First-principles data

Sc4PdZnGa2 (11-20) (R-3m), 9.3 Å film
functional: DFT-r2SCAN
work function: 3.7 eV

Pb3CdSn2Se6 (P1), Bi replacing Pb (Bi_Pb) (site 1 of 3), 1 in 6
functional: DFT-HSE06
calculated widest gap near the Fermi level: 0.476 eV
calculated gap between filled and empty levels: 0.000 eV

Pt2AgSe3 (P-3m1)
functional: DFT-r2SCAN
lattice constant a: 7.420 Å
lattice constant c: 5.250 Å
density: 9.749 g/cm³
mean distance to the nearest neighbour: 2.521 Å
mean distance from Se to its 3 nearest neighbours: 2.484 Å

Sc3AgRh2Ge3 (Amm2)
functional: optB86b-vdW
density of states within about 0.4 eV of the Fermi level: 0.541 states/eV per atom

ordered AlP0.8As0.2 (Cm)
functional: MACE-MPA-0 (machine-learned potential)
shear modulus (Hill average): 43.18 GPa
Young's modulus (Hill average): 112.5 GPa
Poisson's ratio (Hill average): 0.303
Vickers hardness (empirical estimate): 6.520 GPa
longitudinal speed of sound in a polycrystal: 7.631 km/s
transverse speed of sound in a polycrystal: 4.059 km/s

Rh5Ni, (110) slab, about 8 Å thick ({100} on the underlying cubic axes), with Pt for the outermost Ni
functional: DFT-PBEsol
density of states within about 0.2 eV of the Fermi level: 1.927 states/eV per atom

SnGeTe3 (010) (Ima2), 6.3 Å film
functional: DFT-PBEsol
density of states within about 0.2 eV of the Fermi level: 0.319 states/eV per atom

Ba6Au3Sb2As (Immm)
functional: DFT-r2SCAN
energy of formation: -1.1 eV per atom

ordered InAs0.5Sb0.5 (I-42d)
functional: CAM-B3LYP
calculated band gap: 2.3 eV
measured: InAs0.5Sb0.5 (alloy, zinc blende, F-43m): band gap 0.11 eV (film, 5 K, magneto-infrared transmission)

HoB12 (001) (Fm-3m), 3.7 Å film
functional: DFT-PBEsol
work function: 5.9 eV
measured: HoB12 (phase not stated): work function 4.43 eV (compact sample, effective value at 1900 K, thermionic emission)

ScAs3S6 (P21/m), Si replacing As (Si_As) (site 3 of 3), 1 in 12
functional: r2SCAN+D3(BJ)
lattice constant a: 10.87 Å
lattice constant b: 3.506 Å
lattice constant c: 11.58 Å
mean distance from the doped site to its 5 nearest neighbours: 2.356 Å
change in volume per atom: 0.402 %

BaPd2Ga (R-3m)
functional: DFT (LDA)
remark: doubtful: it includes the strain energy of another functional's geometry
energy of formation: -0.7 eV per atom

Ir5Rh4 (I4/mmm)
functional: MACE-MPA-0 (machine-learned potential)
energy of formation: 0.0 eV per atom

Ba2As (110) (Fm-3m), 8.2 Å film
functional: DFT-r2SCAN
surface energy: 0.5 J/m²

LaRhSn3 (I4mm), neutral Sn vacancy defect (Vac_Sn) (9-fold site), 25-atom cell
functional: r2SCAN+SOC
density of states within about 0.4 eV of the Fermi level: 0.379 states/eV per atom

RaI4 (100) (P-1), 17.4 Å film
functional: HISS
ionization potential: 6.6 eV

Fr2Sb2As (Fmmm)
functional: DFT-PBEsol
remark: doubtful: the gap is so narrow that the bands may be inverted
mean electron mass: 0.51 electron masses

Ru2SnPb3 (Fmm2)
functional: DFT-r2SCAN
energy of formation: 0.2 eV per atom

CaMgW2O8 (I-4)
functional: SOGGA
volume: 12 Å³ per atom

ScSnTe (101) (P4/nmm), 11.1 Å film
functional: MGGAC
remark: doubtful
density of states within about 0.2 eV of the Fermi level: 0.228 states/eV per atom

Ra2Si (111) (Fm-3m), 9.3 Å film
functional: DFT-r2SCAN
ionization potential: 2.0 eV

CoAg2Al2 (110) (I4mm), 14.6 Å film
functional: DFT-PBEsol
surface energy: 1.4 J/m²

ordered In0.25Ga0.25Al0.5Sb (P-42m), neutral Sb vacancy defect (Vac_Sb), 32-atom cell, from the pure elements
functional: PET-OMat-S (machine-learned potential)
defect formation energy: 0.5 eV

Ca, (0001) slab, about 13 Å thick, with Cd for the outermost Ca
functional: HISS+SOC
density of states within about 0.2 eV of the Fermi level: 0.704 states/eV per atom

Hf2Zr2NbS10 (P3m1), neutral Hf vacancy defect (Vac_Hf) (site 2 of 2), 45-atom cell, from the pure elements
functional: rVV10
remark: doubtful: the cells may differ in a second way, such as a distortion that only some of them made, so their differences needn't come from the stated change
defect formation energy: 7.1 eV

Mo4CoGaSe5S3 (Cm)
functional: DFT-r2SCAN
mean distance from S to its nearest neighbour: 2.266 Å
mean distance from Se to its nearest neighbour: 2.306 Å

Pb2FeTaO6 (I4/m)
functional: DFT-HSE06
remark: not the ground state
energy of formation: -1.9 eV per atom

YMnSiN, (100) film, about 7 Å thick (on the ordered crystal's own axes)
functional: DFT-HSE06
density of states within about 0.2 eV of the Fermi level: 0.208 states/eV per atom
spin polarisation near the Fermi level: -44.62 %
largest spin moment on one atom: 3.656 μB

Sr2Bi2O5 (P21/c), neutral Bi-on-Sr antisite (Bi_Sr), 36-atom cell, from the pure elements
functional: DFT-r2SCAN
defect formation energy: 6.0 eV

ordered Sc2In0.5Al0.5, (11-20) slab, about 7 Å thick
functional: DFT-r2SCAN
density of states within about 0.2 eV of the Fermi level: 1.191 states/eV per atom

CoZnSb (F-43m), P replacing Sb (P_Sb), 1 in 8
functional: DFT (LDA)
density of states within about 0.4 eV of the Fermi level: 0.743 states/eV per atom

YBiCl6 (C2), S replacing Cl (S_Cl) (site 2 of 3), 1 in 24
functional: HSE06+D3(BJ)
calculated widest gap near the Fermi level: 2.731 eV
calculated gap between filled and empty levels: 1.986 eV
net spin moment of the cell: 1 μB
largest spin moment on one atom: 0.543 μB